{"formula": "PoO₂", "sg": "Fm3̄m", "xc": "HSE06", "calculated band gap Eg [eV]": 2.60}
{"formula": "KNa₂SbS₄", "sg": "I4̄2m", "xc": "r2SCAN+rVV10", "magnetic moment [μ_B/atom]": 0.00}
{"formula": "BeBrCl", "sg": "Cmmm", "xc": "r2SCAN+rVV10", "total (electronic + ionic) dielectric constant": 4.0}
{"formula": "MgWO₄", "sg": "C2/m", "case": "gap: G0W0", "xc": "the Bethe-Salpeter equation (on r2SCAN's bands, from G0W0's gap)", "calculated E_opt (lowest bright exciton, QP gap from G0W0) [eV]": 5.54}
{"formula": "LiZnPS₄", "sg": "I4̄", "xc": "r2SCAN", "density [g cm⁻³]": 2.57, "energy above the convex hull of competing phases [meV atom⁻¹]": -11, "cohesive energy Ec [eV per atom]": 3.40}
{"formula": "antiperovskite La3InN", "sg": "Pm-3m", "xc": "PBEsol, quasi-harmonic to first order", "average linear thermal expansion coefficient at 300 K (PBEsol) [ppm/°C]": 8.3, "mean linear CTE (300–1000 K, PBEsol) [ppm/°C]": 8.8, "PBEsol Grüneisen parameter γ at 300 K": 1.15, "PBEsol thermal pressure coefficient at 300 K [MPa/K]": 1.77}
{"formula": "CNCl", "sg": "Pmmn", "xc": "optB86b-vdW", "mean atomic volume [A^3/atom]": 19.6, "lab value": "volume = 21.63 Å³/atom (diffraction)"}
{"formula": "Ca₂Pd₂Hg", "sg": "Immm", "xc": "r2SCAN", "heat of formation [eV per atom]": -0.70}
{"formula": "AgLuSe2", "sg": "P212121", "xc": "r2SCAN", "mean atomic volume [A^3/atom]": 23.9}
{"formula": "BiInSe", "sg": "R3̄m", "xc": "r2SCAN+rVV10", "mean atomic volume [A^3/atom]": 32.7}
{"formula": "CoSnF₆", "sg": "R3̄", "xc": "r2SCAN+U", "mean atomic volume [A^3/atom]": 13.4, "lab value": "volume = 13.65 Å³/atom (diffraction)"}
{"formula": "BaBr₂Cl₄", "sg": "C2/m", "xc": "r2SCAN", "high-frequency relative permittivity": 3.62, "frequency of the lowest Γ-point optical mode [cm-1]": 35, "highest optical phonon frequency for q → 0 including the nonanalytic term [cm-1]": 297}
{"formula": "TiO(C₄O₄)", "sg": "P4", "xc": "r2SCAN, of the electrons alone, at long wavelengths", "birefringence δ": 0.370, "refractive index": 2.090}
{"formula": "Rb₂BaSnF₆", "sg": "R3", "xc": "r2SCAN", "mean atomic volume [A^3/atom]": 20.7}
{"formula": "Rb₂PbF₆", "sg": "P3̄m1", "xc": "r2SCAN", "calculated direct band gap [eV]": 4.40}
{"formula": "Ni₃InGa₂", "sg": "P6/mmm", "xc": "r2SCAN", "energy above the convex hull of competing phases [meV atom⁻¹]": -1, "Fermi-level density of states [per eV per atom]": 0.45}
{"formula": "Ti₂Ir₂ZnSn₂", "sg": "P4̄m2", "xc": "r2SCAN", "mean atomic volume [A^3/atom]": 17.4}
{"formula": "PbThF6", "sg": "P-6m2", "xc": "HSE06", "calculated direct band gap [eV]": 5.81}
{"formula": "MnF₄", "sg": "I4̄2d", "case": "temperature: 300", "xc": "Boltzmann equation in r2SCAN+U", "remark": "without scattering by spins", "κl,avg at T = 300 K from r²SCAN+U [W m-1 K-1]": 0.52, "minimum over directions of the lattice thermal conductivity κl at 300 K from Boltzmann transport using r2SCAN with a Hubbard U correction [W m-1 K-1]": 0.47}
{"formula": "LiSmS₂", "sg": "R3̄m", "xc": "a fit to the RPA's screening (on r2SCAN's bands)", "screening wave vector [Å⁻¹]": 1.24}
{"formula": "NaAuTe", "sg": "Pnma", "xc": "r2SCAN+rVV10", "frequency of the lowest Γ-point optical mode [cm-1]": 24, "highest optical phonon frequency for q → 0 including the nonanalytic term [cm-1]": 196}
{"formula": "tetragonal PtO", "case": "compare: mixture", "xc": "PBEsol", "DFT energy gap at the PBEsol level [eV]": 0.00, "lab value": "PtO (phase not stated): band gap = 1.3 eV (anodic passive film on the metal)"}
{"formula": "InOCl", "sg": "Pmmn", "case": "gap: own, wavelength: 2000, thickness: 500", "xc": "r2SCAN+rVV10", "calculated energy of the absorption threshold above the fundamental gap [eV]": 0.55, "calculated EP at the smallest direct gap [eV]": 0.44, "polarization-dependent absorption edge shift [eV]": 0.12, "abs. coeff. (2000 nm) [per μm]": 0.00, "theoretical maximum solar cell efficiency for a film 500 nm thick [%]": 0.9, "optical constant n at 2000 nm": 1.92}
{"formula": "BaGaH₅", "sg": "F4̄3m", "xc": "r2SCAN", "density [g cm⁻³]": 4.11, "energy above the convex hull of competing phases [meV atom⁻¹]": 15, "cohesive energy Ec [eV per atom]": 2.69}
{"formula": "Cu₂CdGa₂Te₅", "sg": "C2", "xc": "the Wannier-Mott model (on r2SCAN's masses and permittivity)", "exciton Bohr radius (Wannier-Mott model) [Å]": 117.4, "Wannier-Mott exciton binding energy [eV]": 0.005}
{"formula": "Na₅Sb₂H", "sg": "P4mm", "xc": "PBEsol", "heat of formation [eV per atom]": -0.33}
{"formula": "211 MAX phase Zr₂AlC", "xc": "r2SCAN", "solar absorptance of a flat surface [%]": 50, "plasmonic FOM (−Re ε/Im ε) at 450 nm": 0.00, "reflectivity R(λ = 450 nm) [%]": 47, "difference in %R between polarizations (λ = 450 nm) [points]": 1}
{"formula": "PdPt₂S₆", "sg": "R3̄m", "xc": "r2SCAN+rVV10", "magnetic moment [μ_B/atom]": 0.00}
{"formula": "KNaAgPS4", "sg": "I-4", "xc": "r2SCAN", "magnetic moment [μ_B/atom]": 0.00}
{"formula": "RbCa2Nb3O10", "sg": "P4/mmm", "xc": "r2SCAN", "electron effective mass [m₀]": 0.46}
{"formula": "MgCd2TeO6", "sg": "R3", "xc": "r2SCAN", "magnetic moment [μ_B/atom]": 0.00}
{"formula": "Ra₂TiO₄", "sg": "Cmcm", "xc": "r2SCAN+rVV10", "remark": "with a line 88% as strong at 252 cm⁻¹", "wavenumber of the most intense Raman band in the 120–400 cm⁻¹ region [cm-1]": 301}